First-principles data

compound & symmetry & case & observed & functional & remark & result \\
\hline
tetragonal CdZn$_2$P$_2$ & #111 & at 10 GPa & - & DFT-PBEsol & - & cell volume per atom 17.5 Å3/atom \\
monoclinic PdPtGeSi & #6 & at 2.5 GPa & - & DFT-PBEsol & - & total DOS at the Fermi energy 0.260 states/eV per atom \\
monoclinic ZrNbRu$_2$Si$_2$ & #6 & -1% biaxial strain in the (010) plane & - & DFT-r2SCAN & - & density of electronic states g(E) within roughly 0.4 eV on either side of the Fermi level 0.530 states/eV per atom; E(ε) − E(0) 2.090 meV/atom; average in-plane normal stress (+ tensile, − compressive) -2.609 GPa \\
orthorhombic RbNbO$_3$ & #38 & on the lattice of KNbO3 & - & DFT-PBEsol & - & softest optical mode frequency at q = 0 (negative if unstable) -42.47 cm^-1 \\
cubic ordered Sn$_{0.75}$Si$_{0.25}$C & #215 & +1.6% biaxial strain in the (001) plane, other dimensions held & - & HSE06@PBE & - & calculated smallest direct gap 2.318 eV \\
trigonal In$_2$Ga$_3$AlAs$_6$ & #156 & - & - & SevenNet-l3i5 (machine-learned potential) & - & Hill shear modulus 27.23 GPa; Young's modulus (Voigt–Reuss–Hill average) 70.20 GPa; elastic constant C$_{11}$ 94.43 GPa; elastic constant C$_{12}$ 36.17 GPa; elastic constant C$_{13}$ 34.22 GPa; elastic constant C$_{33}$ 100.4 GPa \\
rhombohedral TiNbNi$_4$Al$_2$ & #166 & - & - & DFT-PBEsol & doubtful: it includes the strain energy of another functional's geometry & ΔH$_f$ -0.53 eV per atom \\
trigonal SiO$_2$ & #154 & at 9 GPa & SiO2 (P42/mnm) at ambient pressure: optical gap = 8.75 eV (single crystal, 290 K, optical absorption threshold) & PBE0@PBE & - & calculated smallest direct gap 9.052 eV \\